Simulation summary

Crystal & Space group & System & Method & Remark & Result & experiment \\
\hline
In3AlPAs3 & Pmm2 & Hg substituting for Al, 1 in 4 & r2SCAN meta-GGA & - & lattice parameter a 4.224 Å; unit-cell parameter b 4.207 Å; lattice parameter c 11.97 Å; mean dopant–neighbour distance over the 4 closest atoms 2.625 Å; change in average atomic volume 1.299 % & - \\
perovskite NaOsO$_{3}$(100) surface & - & slab thickness = 10.7 Å & HSE06 hybrid DFT & doubtful & work function Φ 5.34 eV & - \\
NbNiAs & Pnma & - & DFT (PBEsol) & - & heat of formation -0.61 eV/atom & - \\
Ti$_{3}$TaSn$_{2}$(10$\bar{1}$0) surface & P$\bar{3}$m1 & slab thickness = 4.0 Å & HSE06 hybrid DFT & - & calculated bandgap energy 0.00 eV & - \\
Ti$_{6}$In$_{2}$N & - & (111) slab, ≈10-Å-thick layer, indices in the ordered crystal's lattice basis & HSE06 hybrid DFT & - & work function Φ 4.61 eV & - \\
Au6Sn2Bi & C2/c & (001) surface, 7.0 Å film & HSE06 hybrid DFT & - & work function Φ 4.33 eV & - \\
NbW3S3Se5 & Cm & neutral Se vacancy (site 5 of 5), 24-atom cell, from the pure elements & r2SCAN+rVV10 & - & formation energy E$_{f}$ 2.73 eV & - \\
LaIrAl$_{2}$(11$\bar{2}$0) surface & R3m & slab thickness = 8.7 Å & HSE06 hybrid DFT & doubtful: it includes the strain energy of another functional's geometry & γ$_{surf}$ 1.31 J m⁻² & - \\
Mg$_{2}$Y$_{3}$CrS$_{8}$ & R$\bar{3}$m & - & r2SCAN+rVV10 & - & highest spin moment of any atom 2.953 Bohr magnetons & - \\
ErZn2 & Imma & (110) surface, 3.7 Å film & DFT (PBEsol) & - & nearest-neighbor distance averaged over all atoms 2.670 Å; separation of the film's two opposite outermost atomic planes 2.903 Å; minimum distance between any two atoms 2.578 Å & - \\
tetragonal zircon BVO & - & - & revTPSS & - & average volume per atom 14.5 Å³/atom & volume = 14.63 Å³/atom (diffraction) \\
Sc$_{3}$RhCo$_{2}$Ge$_{3}$ & Amm2 & - & HISS & - & calculated bandgap energy 0.00 eV & - \\